Computed values

| crystal | space group | case | theory | net magnetic moment μ [Bohr magnetons per atom] | measured |
|---|---|---|---|---|---|
| manganese gallium nitride (Mn₃GaN) | #221 | biaxially strained by +1.6% in the (001) plane | r2SCAN meta-GGA | 1.72 | - |
| LiCo₃C | #221 | keeping the ScCo₃C lattice | DFT (PBE) | 0.42 | - |
| FeCo2 | C2/m | +3% biaxial strain in the (001) plane, other dimensions held | DFT (PBEsol) | 1.96 | - |
| nickel (Ni) | #225 | - | LDA (VWN) | 0.58 | saturation moment per atom 0.616 μB |
| Fe₃Co₄Pt | #65 | uniaxial ε_[001] = +2.4%, ε_⊥ = 0 | DFT (PBEsol) | 1.91 | - |
| Fe₅Co₄Pt | #123 | - | DFT (PBEsol) | 2.10 | - |
| GdAuIn | #189 | +4.5% shear deformation between [11-20] and [0001] | r2SCAN meta-GGA | 2.41 | - |
| CeH3O3 | P63/m | - | LAK | 0.14 | - |
| La₂NiO₄ | #69 | +3% shear deformation between [110] and [001] | r2SCAN meta-GGA | 0.00 | - |
| Li₄Co₃AlO₈ | #166 | - | r2SCAN meta-GGA | 0.00 | - |
| Cs₆Ni₂O₅ | #12 | - | PBE+U | 0.00 | - |
| Ni₄MnCu₃ | #139 | biaxially strained by +1.5% in the (001) plane | DFT (PBEsol) | 0.59 | - |
| MnVO₄ | #31 | +4.5% shear deformation between [100] and [001] | HSE06 hybrid DFT | 0.67 | - |
| GdZnTl | #194 | biaxially strained by +1.6% in the (0001) plane | PBE+U | 2.51 | - |
| CoCuIn | P3m1 | - | RPBE | 0.39 | - |
| SrCaVO4 | I4mm | - | BLYP | 0.12 | - |
| MnC₂O₆ | #14 | biaxially strained by +1.2% in the (001) plane | r²SCAN+D3(BJ) | 0.33 | - |
| copper gallium oxide (CuGaO₂) | #156 | - | PW91 | 0.03 | - |
| CoBC | #187 | - | SCAN | 0.62 | - |
| CoFe | #166 | - | r2SCAN meta-GGA | 2.28 | CoFe (CsCl type (B2), Pm-3m): saturation moment per atom 2.35 μB (atomically ordered) |
| Cr₃Fe₃Sn₂ | #187 | - | vdW-DF-C09 | 0.86 | - |
| Gd₂NiCu₄B₄ | #12 | - | PBE+U | 1.30 | - |
| FeNbO4 | Cmmm | spins ferromagnetic | LAK | 0.83 | - |
| RuCo | #221 | - | PW91 | 0.79 | - |